Calculated properties

[DFT-HSE06] Y₂AlN (yttrium aluminum nitride) (space group No. 12): calculated band gap = 0.00 eV
[HSE06+BSE] CN (space group Pnnm), -4.5% biaxial strain in the (010) plane, other dimensions held: refractive index at λ = 589 nm from the Bethe–Salpeter equation = 2.271 [experiment: CN (Pbca): refractive index 1.462 (film, at 670 nm, 100 K, two-laser interferometry)]
[DFT (LDA)] intermetallic ZrVSn (space group No. 129): atomic volume = 18.5 A^3/atom
[PBEsol on HSE06 bands+SOC] ordered Ga₀.₅Al₀.₅N (space group No. 26), (001) plane strained biaxially by -1%: orientation-averaged electron mobility at 300 K = 964.9 cm²/Vs, directionally averaged electron mobility in the plane of the applied strain at T = 300 K = 1014 cm²/Vs, 300 K electron mobility, perpendicular to the plane of strain = 866.4 cm²/Vs, orientation-averaged mobility of holes at 300 K = 42.27 cm²/Vs, average hole mobility in the strained plane at 300 K = 51.27 cm²/Vs, p-type carrier mobility at 300 K, perpendicular to the plane of applied strain = 24.27 cm²/Vs [experiment: Ga0.5Al0.5N (alloy, P63mc): electron mobility 33.6 cm²/(V s) (film, doped, 1.4e+18 carriers per cm³, 295 K, Hall mobility, van der Pauw Hall effect); Ga0.5Al0.5N (alloy, wurtzite, P63mc): hole mobility 2.7 cm²/(V s) (film, 2.2e+17 carriers per cm³, p-type, Mg-doped, on AlN/sapphire template)]
[DFT-r2SCAN] YC₃O₆H₃ (space group No. 160): formation enthalpy = -1.57 eV atom⁻¹
[PBEsol+SOC] intermetallic RuAu₃ (space group No. 221) (remark: doubtful): DOS near EF (about ±0.2 eV) = 1.336 states/eV per atom
[DFT-r2SCAN] Na₂SrGeCl₆ (space group No. 146), constrained to the Ag₂SrGeCl₆ lattice: mean nearest-neighbour (NN) spacing = 2.708 angstrom, mean Na-site bond distance (CN = 6) = 2.791 angstrom
[DFT-r2SCAN] intermetallic TiW₃ (space group No. 123): frequency of the lowest Γ-point optical mode (negative values denote imaginary frequencies) = 142.5 cm⁻¹
[vdW-DF3-opt1] C (space group No. 166), +1.2% shear deformation between [11̄00] and [0001] (remark: doubtful: the k-mesh, or the interpolation on it, may be too coarse; without LO-TO splitting): maximum zone-center phonon frequency (no LO-TO splitting) = 1585 cm⁻¹ [experiment: unstrained C (diamond, Fd-3m): highest zone-centre phonon 1332 cm⁻¹ (single crystal, Raman)]
[DFT-PBEsol] InSe (indium selenide) (space group No. 140): atomic volume = 26.4 A^3/atom
[AM05] intermetallic Mg₃CdZr₄Zn₄ (space group No. 107) (remark: doubtful: it includes the strain energy of another functional's geometry): formation enthalpy = -0.13 eV atom⁻¹
[SevenNet-0 (machine-learned potential)] intermetallic TaTiW₂ (space group No. 225): longitudinal sound velocity vl (polycrystalline) = 4.178 km/s, transverse acoustic velocity vT in polycrystalline form = 1.583 km/s, Debye temperature from elastic constants = 210.1 K
[DFT-PBEsol] CaGa₂P₂O₇ (space group No. 155): formation enthalpy = -2.06 eV atom⁻¹
[DFT-r2SCAN] alpha-VIr (space group Cmmm), -1.5% uniaxial strain along [100]: atomic volume = 13.5 A^3/atom [experiment: unstrained VIr (Cmmm): volume 13.67 Å³/atom (diffraction)]
[DFT-PBEsol] ordered Zn₀.₅Cd₀.₅At₂ (space group No. 82), 1/1 SL: transverse acoustic velocity vT in polycrystalline form = 0.900 km/s, Debye temperature from elastic constants = 86.30 K
[DFT-HSE06] Cd4SeSPo2 (space group I-4): atomic volume = 32.3 A^3/atom
[DFT-HSE06] ScTi₂InC (scandium titanium indium carbide) (space group No. 123): formation enthalpy = -0.67 eV atom⁻¹
[DFT-HSE06] kesterite Cu₂ZnSnS₄, uniaxially strained by -1.5% along [001]: calculated min. direct gap = 1.290 eV
[PET-OMat-S (machine-learned potential)] Si₃Ge₂Sn (space group No. 156): K0 = 64 GPa
[DFT-r2SCAN] SrCu₂S₂ (strontium copper sulfide) (space group No. 164): formation enthalpy = -1.10 eV atom⁻¹
[DFT-PBEsol] intermetallic TaAgPd (space group No. 40): longitudinal sound velocity vl (polycrystalline) = 4.619 km/s, transverse acoustic velocity vT in polycrystalline form = 2.226 km/s, Debye temperature from elastic constants = 296.1 K
[DFT-HSE06] Ni₂SnSb (nickel tin antimonide) (space group No. 187): elastic stiffness constant C13 = 101.5 GPa, elastic stiffness constant C33 = 168.9 GPa, elastic stiffness constant C44 = 84.01 GPa, ν_VRH = 0.324, longitudinal sound velocity vl (polycrystalline) = 4.728 km/s, transverse acoustic velocity vT in polycrystalline form = 2.415 km/s
[r²SCAN+D3(BJ)] In₂Te₅ (indium telluride) (space group No. 12), +2.25% strain along the [010] axis, no transverse cell relaxation (remark: without LO-TO splitting): maximum zone-center phonon frequency (no LO-TO splitting) = 200 cm⁻¹
[HSE03] SrPbHg2O2S2 (space group P3m1): calculated min. direct gap = 1.875 eV
[PBEsol+DMFT] intermetallic Pd₆Ag₃AuSn₂ (space group No. 8): largest long-lived d-shell local moment in the paramagnetic state = 0.020 Bohr magnetons, instantaneous d-shell moment (maximum over sites) = 0.648 Bohr magnetons, mass enhancement m*/m = 1.017
[DFT-PBEsol] ordered Na₀.₅Li₀.₅O (space group No. 187) (remark: doubtful: two programs disagree under PBEsol): static k value = 27.0
[DFT-r2SCAN] Sc₃ZnN (scandium zinc nitride) (space group No. 221): formation enthalpy = -1.12 eV atom⁻¹
[PET-MAD-S 1.6 (machine-learned potential)] intermetallic BaYZn (space group No. 123) (remark: without LO-TO splitting): maximum zone-center phonon frequency (no LO-TO splitting) = 142 cm⁻¹
[r²SCAN+rVV10] Sn4SeS3 (space group Cm): max. Γ phonon freq. (computed cell) = 245.5 cm⁻¹, alloy formation enthalpy from the P21/m parent compounds SnS and SnSe = 3.207 meV atom⁻¹
[Stillinger-Weber (force field)] CdHg3S3Te (space group Pmn21): atomic volume = 27.0 A^3/atom
[DFT-PBEsol] tetragonal LaVO₄: lattice thermal conductivity at 300 K, averaged over x, y and z = 7.698 W m-1 K-1, basal-plane (⊥ c) lattice thermal conductivity at T = 300 K = 6.817 W m-1 K-1, c-axis κ_lat at 300 K = 9.460 W m-1 K-1, orientation-averaged phonon thermal conductivity at 300 K for isotopically pure material = 7.704 W m-1 K-1
[DFT-HSE06] K₄Na₃LiS₂Se₂ (space group No. 42) (remark: doubtful: it includes the strain energy of another functional's geometry): alloy formation enthalpy from the P4mm parent compounds K₂Li₂SSe and K₂Na₂SSe = 12.68 meV atom⁻¹